Computed values

| formula | symmetry | case | method | remark | calculated minimum direct band gap [eV] | measured |
|---|---|---|---|---|---|---|
| BaTiO3 | Amm2, orthorhombic | - | HSEsol | - | 3.886 | BaTiO3 (P4mm): smallest direct gap 3.05 eV (298 K, optical absorption) |
| K4HgP2 | R-3m, rhombohedral | - | AM05 | - | 1.064 | - |
| Ba2ZnSb2 | Ibam | +1% biaxial strain in the (001) plane | mBJ | - | 0.992 | - |
| InAlO3 | R32, rhombohedral | +2% (10-10) biaxial strain | DFT (PBEsol) | - | 2.607 | - |
| Na2CaOF2 | P4/mmm, tetragonal | +1% biaxial strain in (001), no Poisson relaxation | HSE06@PBE | - | 3.764 | - |
| In2AlP2As | Cm, monoclinic | +2% [010] uniaxial strain, lateral dimensions fixed | PBE0 | - | 2.356 | - |
| Bi2Te2S | R-3m, rhombohedral | - | DFT-LDA | doubtful: the gap is so narrow that the bands may be crossed or inverted | 0.032 | band gap 0.22 eV (polycrystal, from the Seebeck coefficient against temperature) |
| YAH (YAlO3) | - | -2.4% uniaxial strain parallel to [1-100] | HSE06@PBE | - | 5.813 | - |
| ordered In1.5Ga0.5S3 | R3, rhombohedral | +0.75% uniaxial strain parallel to [11-20] | HSE06@PBE | - | 1.174 | - |
| KLiNb2O6 | R3, rhombohedral | - | DFT (PBE) | - | 2.765 | - |
| MgAlPO5 | P21/c, monoclinic | - | HSE06 hybrid DFT | - | 7.058 | - |
| As3In2GaSe6Te3 | - | 2D form | DFT (PBEsol) | - | 0.687 | - |
| matlockite PbFCl | - | -0.75% (001) biaxial strain | r2SCAN meta-GGA | - | 3.965 | unstrained PbFCl (P4/nmm): band gap 5.2 eV (single crystal, reflection spectroscopy) |
| BaSr2Ti3O9 | P-3m1, trigonal | -1% (11-20) biaxial strain | HSE06 hybrid DFT | - | 3.533 | - |
| Pb2HfZrO6 | P4/mmm, tetragonal | at 12 GPa | DFT (PBE) | - | 2.435 | - |
| ScAl2N3 | P3m1, trigonal | +1% (0001) biaxial strain | revTPSS | - | 2.914 | - |
| Ta2O5 | Pbam | +1.2% shear strain between [100] and [010] | HSE06@PBE | - | 4.824 | unstrained Ta2O5 (Amm2): band gap 4.0 eV (powder, diffuse reflectance) |
| rhombohedral NaAsF6 | - | - | DFT-LDA | - | 4.500 | - |
| CdI2-type NiO2 | - | - | r2SCAN0 | - | 3.520 | - |
| Al2TaNbO8 | Cm, monoclinic | -1% (001) biaxial strain | HSE06@PBE | - | 5.222 | - |
| ordered Mg0.5Zn0.5Se | P3m1, trigonal | -0.5% uniaxial strain parallel to [1-100] | DFT (PBE) | - | 1.544 | - |
| InAlPAs | P3m1, trigonal | - | r2SCAN meta-GGA | - | 1.136 | - |
| K4SrSe2I2 | P4/mmm, tetragonal | - | HSE06@PBE | - | 2.736 | - |
| ordered AlP0.5Sb0.5 | R3m, rhombohedral | -2% (0001) biaxial strain | HSE06@PBE | - | 1.126 | - |